First-principles data

We ran GGA-PBE on SnGe4STe4 in R3m, #160 and found that its electron effective mass is 0.23 m_e.

As measured, CdIn2S4 (Fd-3m) has an electron mass of 0.19 m_e (single crystal, density-of-states mass from Seebeck and Hall measurements). When CdIn2S4 in Fd-3m is calculated with SCAN, the electron effective mass is 0.14 m_e.

We ran PBE+D3 on AlB5As6 in P-62m, #189 and found that its electron effective mass is 0.32 m_e.

We ran GLLB-SC on Pb6SeTe5 in C2/m, #12 ((100)-plane biaxial strain: +1.2%) and found that its electron effective mass is 0.17 m_e.